First-principles data

| Compound | Space group | Case | Functional | Remark | Result | experiment |
|---|---|---|---|---|---|---|
| Mn2SrAs2 | P-3m1, no. 164 | - | GGA-PBE | not the ground state | magnetization M 1.4 μB/atom | - |
| SnPb2Se4 | Ama2, no. 40 | - | GGA-PBE | - | electron effective mass 0.48 m_0 | - |
| ReO3-type WO3 | - | - | GGA-PBEsol | - | lowest optical phonon frequency at Γ (imaginary shown as negative) -257.0 1/cm; mean electronic dielectric constant ε∞ 9.721 | WO3 (P21/c): electronic permittivity = 5 (300 K) |
| SnGe3Si8 | P3m1, no. 156 | [0001] axis strained uniaxially by +1% | GGA-PBE | - | volume 22 Å3/atom | - |
| Al2Ti5C3 MAX phase | - | biaxially strained by -1% in the (10-10) plane | GGA-PBEsol | - | c-axis length 47.73 Å; crystallographic density Dx 4.304 g/cm³; avg. NN distance rNN 2.228 Å; minimum first-shell distance around C 2.048 Å; maximum first-shell C–neighbour separation r_max 2.177 Å; out-of-plane strain ε⊥ for the (10-10) orientation 0.440 % | unstrained Al2Ti5C3 (R-3m): a = 3.064, c = 48.23 Å (powder, X-ray diffraction) |
| CrMoS4 | P-6m2, no. 187 | biaxially strained by +2.4% in the (0001) plane | r2SCAN+rVV10 | - | strain energy per atom 16.41 meV atom⁻¹; mean in-plane normal stress in the tension-positive convention 6.092 GPa | - |
| PbS | - | freestanding sheet | revPBE | - | ionization energy 4.2 eV | - |
| Si8C7Ge | Pm | - | PBE+D3 | - | D(E) averaged from about 0.4 eV below to about 0.4 eV above EF 0.077 states/eV per atom | - |
| ordered Sn0.5Ge0.4Si0.1 | Cm, no. 8 | [010] axis strained uniaxially by +1% | GGA-PBEsol | - | volume 28 Å3/atom | - |
| Cd6S5Se | P3m1 | - | GGA-PBE | - | elastic Debye temperature θD 211.7 K | - |
| Ni3Pt3Fe2 | P4mm, no. 99 | biaxially strained by -1% in the (001) plane | GGA-PBEsol | - | cell parameter a 3.708 Å; c-axis length 7.261 Å; crystallographic density Dx 14.52 g/cm³; avg. NN distance rNN 2.521 Å; minimum first-shell distance around Ni 2.455 Å; maximum first-shell Ni–neighbour separation r_max 2.622 Å | - |
| Ce2BiO2 | I4/mmm | +3% biaxial strain in the (100) plane | GGA-PBE | - | computed band gap 0.0 eV | - |
| Al4P3N | P-43m, no. 215 | - | PET-MAD-S 1.6 (machine-learned potential) | without LO-TO splitting | highest Γ-point phonon frequency 521 1/cm | - |
| In2Ga3N5 | C2 | - | PET-MAD-S 1.6+D3(BJ) (machine-learned potential) | - | volume 13 Å3/atom | - |
| CdI2 | - | freestanding sheet, isotropic in-plane strain of +1% | vdW-DF2 | - | ionization energy 6.8 eV | - |
| ordered Mg0.5Zn0.5O | P3m1, no. 156 | biaxially strained by +1% in the (0001) plane | PET-OMat-S (machine-learned potential) | - | strain energy per atom 1.525 meV atom⁻¹; mean in-plane normal stress in the tension-positive convention 1.937 GPa | - |